[DFT (PBEsol)] C15 TaV2 in Fd-3m: lattice parameter a = 7.047 Å [experimental value: a = 7.16 Å (MgCu2 type, neutron diffraction)]
[DFT (PBE)] α-CrSr2O4 (001) surface in I4/mmm, 19.1 Å film: density of states within about 0.2 eV of the Fermi energy = 0.419 states/eV per atom, spin polarization P close to the Fermi level = 98.86 %, maximum spin magnetic moment on a single atom = 1.845 μB
[DFT (r2SCAN)] ordered Mg0.5Zn0.5O in P3m1: volume = 11.8 Å³ per atom
[DFT (PBE)] TaInS2Se2 (001) surface in P21/c, 12.7 Å film: ionization energy = 5.80 eV
[DFT (r2SCAN)] antifluorite Na2O, neutral Na vacancy (V_{Na}), 48-atom cell: average outward displacement of the defect's nearest neighbors = 0.174 Å, largest displacement of a host atom = 0.210 Å
[DFT (PBEsol)] Mg4BaSi3 in P4/mmm, neutral Ba vacancy (V_{Ba}), 32-atom cell: average outward displacement of the defect's nearest neighbors = -0.039 Å, largest displacement of a host atom = 0.103 Å
[HSE06@PBE] Ga2PAs in R3m, neutral P-on-As antisite (site 1 of 2), 32-atom cell: calculated maximum gap around the Fermi energy = 1.890 eV, calculated ε(lowest unoccupied) − ε(highest occupied) = 1.890 eV [experimental value: undoped Ga2PAs (alloy, F-43m): band gap = 2.0 eV (300 K)]
[DFT (PBEsol)] rock-salt SrO in Fm-3m, substitutional Ag impurity at the Sr site (Ag_{Sr}), 25% Ag: lattice parameter a = 5.014 Å, average distance from the dopant site to its 6 nearest neighbors = 2.507 Å, relative change in mean atomic volume = -6.868 %
[DFT (PBEsol)] CsMn2P2 in I4/mmm: density of states within about 0.2 eV of the Fermi energy = 0.673 states/eV per atom, spin polarization P close to the Fermi level = -68.05 %, maximum spin magnetic moment on a single atom = 1.858 μB [experimental value: ordered moment = 2.94 μB (for Mn, 3.5 K, neutron powder diffraction)]
[DFT (PBEsol)] FeB-type LaSi (010) surface, 5.9 Å film: density of states within about 0.2 eV of the Fermi energy = 1.075 states/eV per atom
[DFT (LDA)] Ga3AlAs3Sb in Pmm2, Si substituting for As (site 1 of 3), 1 in 12 (remark: doubtful: it includes the strain energy of another functional's geometry): substitution energy = 1.40 eV
[rVV10] ordered SnS0.5Se0.5 in Pmn21, substitutional Al impurity at the Sn site (Al_{Sn}) (next to 3 Se), 12.5% Al: calculated ε(lowest unoccupied) − ε(highest occupied) = 0.170 eV
[DFT (LDA)] cubic MoBaO3, neutral Ba vacancy (V_{Ba}), 40-atom cell: density of states within about 0.4 eV of the Fermi energy = 0.373 states/eV per atom
[HSE06@PBE] Mg3ICl5 in P31m, ultrathin sheet, 2 layers (remark: doubtful): CBM depth below vacuum = 1.86 eV
[DFT (LDA)] GeSi4C4Sn in P3m1, neutral C vacancy (V_{C}) (site 1 of 4), 30-atom cell, from the pure elements (remark: doubtful: it includes the strain energy of another functional's geometry): formation energy E_f = -1.55 eV
[DFT (PBEsol)] NiLiO2 (001) surface in I41/amd, 4.2 Å film (remark: doubtful: it includes the strain energy of another functional's geometry): E_surf = 1.42 J m⁻²
[r2SCAN+D3(BJ)] ordered SrSe0.75S0.25 in Pm-3m: hole effective mass mh* harmonically averaged over directions = 0.474 m₀, Voigt–Reuss–Hill shear modulus = 32.38 GPa, E_Hill = 79.46 GPa, frequency of the highest optical mode at Γ in the computed cell = 176.5 1/cm, mixing enthalpy with respect to Fm-3m SrSe and Fm-3m SrS = 10.32 meV atom⁻¹, Poisson's ratio (Hill) = 0.227
[DFT (PBE)] WVN2 in Imm2: lowest zone-centre optic mode frequency (negative when imaginary) = 233.5 1/cm
[DFT (LDA)] CdCl2 in R-3m, sheet, 4 layers: cleavage energy Ecl = 0.22 J m⁻²
[WC] Cu7Ag2Au3 in P-4m2, substitutional Mn impurity at the Cu site (Mn_{Cu}) (site 2 of 4), 14.3% Mn: density of states within about 0.4 eV of the Fermi energy = 0.359 states/eV per atom, spin polarization P close to the Fermi level = -27.42 %, total magnetization of the cell = 4.235 μB, maximum spin magnetic moment on a single atom = 3.890 μB
[DFT (LDA)] WC-type NbN (11-20) surface, 14.8 Å film (remark: doubtful: it includes the strain energy of another functional's geometry): E_surf = 3.48 J m⁻²
[DFT (r2SCAN)] NbHfC2 in P4/mmm, neutral Hf-on-Nb antisite defect (Hf_{Nb}), 32-atom cell: average outward displacement of the defect's nearest neighbors = 0.020 Å, largest displacement of a host atom = 0.022 Å
[PET-OMAD-S (machine-learned potential)] In3As2Sb in Imm2: volume = 30.2 Å³ per atom
[rev-vdW-DF2] ordered W0.5Mo0.5O3 in Pm, ultrathin sheet, 1 layer: calculated bandgap = 1.16 eV
[hybrid DFT (HSE06)] SnCd2O4, (010)-oriented film, about 10 Å thick: ionization energy = 6.91 eV
[HSE06@PBE] monoclinic HfO2 in P21/c, (001) surface, 5.3 Å film: CBM depth below vacuum = 2.28 eV [experimental value: HfO2 (phase not stated): electron affinity = 2.7 eV]
[HSE06@PBE] Al2GaIn2P5 in Cm, neutral P-on-In antisite defect (P_{In}) (site 2 of 2), 30-atom cell: calculated maximum gap around the Fermi energy = 0.996 eV, calculated ε(lowest unoccupied) − ε(highest occupied) = 0.981 eV
[DFT (r2SCAN)] ordered Ge0.5Si2.5N4 in I-4, neutral Ge-on-Si antisite defect (Ge_{Si}) (site 2 of 2), 28-atom cell, from the pure elements (remark: doubtful: it includes the strain energy of another functional's geometry): formation energy E_f = 2.27 eV
[SCAN] LiNbO3 in C2/c (remark: doubtful: it includes the strain energy of another functional's geometry): formation enthalpy = -2.68 eV/atom [experimental value: LiNbO3 (hexagonal, R3c): formation enthalpy = -1365.2 kJ/mol (298 K)]
[PET-OMAD-S (machine-learned potential)] ordered Sr1.5Ca1.5Hg2 in Amm2: Voigt–Reuss–Hill shear modulus = 10.70 GPa, E_Hill = 28.44 GPa
[DFT (PBEsol)] AlAs (110) surface, 12.2 Å film: ionization energy = 5.33 eV [experimental value: AlAs (F-43m): ionisation energy = 6 eV]
[DFT (PBEsol)] TiO2, (110)-oriented film, about 10 Å thick: CBM depth below vacuum = 5.98 eV